DFT results

LaFe3Ge2 in P63/mmc, neutral La-on-Fe antisite (7-fold site), 36-atom cell, from the pure elements by DFT (r2SCAN) -> defect formation energy 2.37 eV
CeIrGe3 in I4mm by DFT (LDA) -> electronic density of states near the Fermi level (within about 0.4 eV) 2.155 states/eV per atom, spin polarisation in the vicinity of the Fermi level 39.39 %, maximum local spin moment 0.497 μ_B; vs expt.: ordered moment = 0.62 μB (for Ce, 1.5 K, powder neutron diffraction)
MgAuCu2 in P4/mmm, neutral Cu vacancy, 32-atom cell by r2SCAN+SOC -> electronic density of states near the Fermi level (within about 0.4 eV) 0.304 states/eV per atom
Ti2Al2Hf2C5 in R-3m, B substituting for C (5-fold site), 1 in 15 by hybrid DFT (HSE06) -> electronic density of states near the Fermi level (within about 0.4 eV) 0.139 states/eV per atom
Ag2W5(110) surface in C2/m, monoclinic, 8.7 Å slab by EAM (force field) -> surface energy σ 2.33 J m⁻²
Ga2CoTi, (001) slab, ca. 9 Å thick, in the ordered crystal's own setting by DFT (LDA) -> work function Φ 4.52 eV
AgPtO2 in P2/m, monoclinic by DFT (r2SCAN) -> a-axis lattice constant 6.245 Å, cell parameter along the b axis 3.091 Å, unit-cell edge length c 6.356 Å
SnFe5(10-10) surface in P-3m1, trigonal, 3.5 Å slab by HISS (remark: doubtful: it includes the strain energy of another functional's geometry) -> surface energy σ 1.69 J m⁻²
Rb2NiH4, (100) film, about 9 Å thick (on the ordered crystal's own axes), with Cl for the outermost H by DFT-PBEsol -> electron affinity (EA) 3.89 eV
TeAsCl in P63mc, hexagonal by PET-OMat-S+D3(BJ) (machine-learned potential) (remark: without LO-TO splitting) -> top zone-centre optical mode 261 cm^-1
Cu2Ac2O5 in C2/m, monoclinic by MACE-MPA-0 (machine-learned potential) -> formation energy per atom -2.26 eV per atom
Be6SeS5 in P31m, trigonal by r2SCAN+D3(BJ) -> volume per atom 16.1 Å^3/atom
wolframite-type MoZnO4, Si atom occupying a Mo lattice site (Si_Mo), 1/4 substitution by DFT (r2SCAN) (remark: doubtful) -> computed max. energy gap near EF 1.292 eV; vs expt.: undoped MoZnO4 (wolframite, P2/c): band gap = 3.22 eV
cubic La2O3 in Ia-3 by DFT-PBEsol -> formation energy per atom -3.46 eV per atom; vs expt.: La2O3 (hexagonal, P-3m1): formation enthalpy = -428.7 kcal/mol (298.15 K)
KNa2BO3 in Pmmn, Sr substituting for Na, 1 in 8 by r2SCAN+D4 (remark: doubtful) -> cell spin magnetic moment 0.000 μ_B, maximum local spin moment 0.000 μ_B
Ga3Pt4MgSr2 in P-4m2, tetragonal, neutral missing Ga atom (V_Ga) (8-fold site), supercell size: 40 atoms by hybrid DFT (HSE06) -> electronic density of states near the Fermi level (within about 0.4 eV) 0.341 states/eV per atom
ZnTiMg in P4/nmm, tetragonal, In atom occupying a Mg lattice site (In_Mg), 1/8 substitution by DFT-PBEsol -> energy of substitution -0.03 eV
PbFCl-type NdSF by PBEsol+SOC -> maximum local spin moment 2.835 μ_B, magnitude of the largest atomic orbital magnetic moment 1.843 μ_B
LaTe2S, neutral La vacancy in a sheet, 32-atom cell, from the pure elements by hybrid DFT (HSE06) (remark: doubtful: it includes the strain energy of another functional's geometry) -> defect formation energy 7.48 eV
MnAu5Al in P4/mmm, neutral Au-on-Mn antisite, 28-atom cell by DFT-PBEsol -> electronic density of states near the Fermi level (within about 0.4 eV) 0.358 states/eV per atom, spin polarisation in the vicinity of the Fermi level -5.95 %, cell spin magnetic moment 4.42 μ_B, maximum local spin moment 4.232 μ_B
AlCrTaC(10-10) surface in P63mc, hexagonal, 10.3 Å slab by hybrid DFT (HSE06) -> electronic density of states near the Fermi level (within about 0.2 eV) 0.314 states/eV per atom, spin polarisation in the vicinity of the Fermi level 21.52 %, maximum local spin moment 3.006 μ_B
AgPtY in Cmcm, orthorhombic by r2SCAN+SOC -> formation energy per atom -0.87 eV per atom
ZnAgAu2(11-20) surface in R-3m, rhombohedral, 8.6 Å slab by SevenNet-l3i5 (machine-learned potential) -> surface energy σ 0.85 J m⁻²
LuFrS2 in R-3m, rhombohedral by DFT (r2SCAN) -> formation energy per atom -2.05 eV per atom